revPBE run on rhombohedral BiFeO3 (R3c), Pb substituting for Bi, 1 in 6 finished: net spin magnetic moment per cell = 1 Bohr magnetons, maximum local spin moment = 3.754 Bohr magnetons
r²SCAN run on geikielite (MgTiO3) (R-3) finished: formation energy per atom = -3.24 eV per atom [experiment: formation enthalpy = -1570 kJ/mol (298 K, Kubaschewski's thermochemical tables)]
r²SCAN run on orthorhombic iron ditelluride(010) surface, 15.6 Å thick (remark: doubtful) finished: density of states within about 0.2 eV of the Fermi energy = 0.358 states/eV per atom
PBE0@PBE run on t-hafnia finished: theoretical maximum gap around the Fermi energy = 7.206 eV, theoretical energy gap between occupied and unoccupied states = 7.206 eV [experiment: HfO2 (monoclinic, P21/c): band gap = 5.8 eV]